Simulation summary

Formula  Symmetry  Case  Functional  Volume [Å³/atom]  experimental value
argutite (GeO2)  -  +0.5% biaxial strain in the (001) plane  rigid-ion Morse (force field)  9.5  unstrained GeO2 (P42/mnm): volume = 9.22 Å³/atom (diffraction)
TiNiSi  F-43m  +1.2% uniaxial strain along [001]  DFT (PBEsol)  14.1  unstrained TiNiSi (Pnma): volume = 13.19 Å³/atom (diffraction)
tetragonal TaNb2  I4/mmm, tetragonal  -  r2SCAN meta-GGA  18.0  -
tetragonal LaNi2B2C  I4/mmm, tetragonal  -  DFT (PBEsol)  11.4  -